DFT results

Within r²SCAN, LaZnGe (space group I41md) is found to have an enthalpy of formation of -0.79 eV atom⁻¹.

tetragonal NiPd6Cu (space group P4/mmm) was studied in r²SCAN, where its enthalpy of formation equals -0.02 eV atom⁻¹.

tetragonal Ba2NiRuSi2 (space group P-4m2) was studied in r2SCAN+rVV10, where its enthalpy of formation equals -0.57 eV atom⁻¹.

Within r2SCAN+rVV10, Na2PaGeSe4 (space group P2/m) is found to have an enthalpy of formation of -1.20 eV atom⁻¹.

monoclinic La4SnSi3 (space group Cm) was studied in r²SCAN, where its enthalpy of formation equals -0.81 eV atom⁻¹.

When TiSi (Pnma) is measured, the formation enthalpy is -39.2 kcal/mol (298 K). Within r2SCANh, FeB-type titanium monosilicide (space group Pnma) is found to have an enthalpy of formation of -0.81 eV atom⁻¹.

As measured, Sb2O5 (C2/c) has a formation enthalpy of -971.9 kJ/mol (298 K). monoclinic Sb2O5 (antimony(V) oxide) (space group C2/c) was studied in revTPSS, where its enthalpy of formation equals -1.30 eV atom⁻¹.

Within r2SCAN+rVV10, monoclinic Ba4AuSbI2 (space group P2/m) is found to have an enthalpy of formation of -1.39 eV atom⁻¹.

Within r²SCAN, tetragonal Y4Mg3Fe (space group P4/mmm) is found to have an enthalpy of formation of -0.02 eV atom⁻¹.

monoclinic Sm4N2S3 (space group C2/m) was studied in r²SCAN, where its enthalpy of formation equals -2.17 eV atom⁻¹.

RbUS2 (space group R-3m) was studied in r2SCAN+rVV10, where its enthalpy of formation equals -1.76 eV atom⁻¹.

monoclinic Cs2KNp2O7 (space group P21) was studied in r²SCAN, where its enthalpy of formation equals -2.80 eV atom⁻¹.

Within r²SCAN, tetragonal Sm4HoN5 (space group I4) is found to have an enthalpy of formation of -1.78 eV atom⁻¹.

triclinic RbPu2O6 (space group P-1) was studied in r²SCAN, where its enthalpy of formation equals -2.71 eV atom⁻¹.

In the lab, SmS (Fm-3m) shows a formation enthalpy of -430.9 kJ/mol (298 K). Within r2SCAN+U, rock-salt samarium monosulfide (space group Fm-3m) (4f electrons in the valence) is found to have an enthalpy of formation of -2.43 eV atom⁻¹.

When Cu2Sb (P4/nmm) is measured, the formation enthalpy is -12.6 kJ/mol (γ). tetragonal Cu2Sb (dicopper antimonide) (space group P4/nmm) was studied in GGA-PBEsol, where its enthalpy of formation equals 0.00 eV atom⁻¹.

cubic Ca6Ge2N (space group Fm-3m) was studied in r²SCAN, where its enthalpy of formation equals -0.76 eV atom⁻¹.

hexagonal MnPtGa (space group P63/mmc) was studied in PBE0, where its enthalpy of formation equals -0.77 eV atom⁻¹.

As measured, SbSI (phase not stated) has a formation enthalpy of -25.4 kcal/mol (vapour pressure measurement). paraelectric antimony sulfoiodide (space group Pnma) was studied in revTPSS, where its enthalpy of formation equals -0.35 eV atom⁻¹.

cubic Ti4Ni2O (space group Fd-3m) was studied in r2SCAN0, where its enthalpy of formation equals -1.12 eV atom⁻¹.

Within r2SCAN0, monoclinic BaTi5O11 (barium pentatitanate) (space group P21/c) is found to have an enthalpy of formation of -3.43 eV atom⁻¹.

tetragonal BaIrGe (space group P4/nmm) was studied in r2SCAN+rVV10, where its enthalpy of formation equals -0.66 eV atom⁻¹.

Within r2SCAN+rVV10, cubic LaO (lanthanum monoxide) (space group I-43m) is found to have an enthalpy of formation of -3.02 eV atom⁻¹.

orthorhombic Ba2P (space group Cmce) was studied in r2SCAN+rVV10, where its enthalpy of formation equals -1.03 eV atom⁻¹.

Experiment gives CuO (C2/c) a formation enthalpy of -157 kJ/mol (298 K). monoclinic CuO (space group C2/c) was studied in HSE06, where its enthalpy of formation equals -0.71 eV atom⁻¹.

orthorhombic ErSi (erbium monosilicide) (space group Cmcm) was studied in PBE0, where its enthalpy of formation equals -0.88 eV atom⁻¹.

Within r²SCAN, monoclinic Cs2LiMn(CN)6 (space group C2/m) is found to have an enthalpy of formation of -0.22 eV atom⁻¹.

Within r²SCAN, V3PtC (space group R-3m) is found to have an enthalpy of formation of -0.55 eV atom⁻¹.

Within r²SCAN, cubic VCrFeGa (space group F-43m) is found to have an enthalpy of formation of -0.10 eV atom⁻¹.

C12H16N4Na (space group C2/c) was studied in r2SCAN+rVV10, where its enthalpy of formation equals -0.09 eV atom⁻¹.

Within r²SCAN, tetragonal BaMg2IrAl (space group P4/mmm) is found to have an enthalpy of formation of -0.45 eV atom⁻¹.

orthorhombic LaSn (space group Cmcm) was studied in r²SCAN, where its enthalpy of formation equals -0.92 eV atom⁻¹.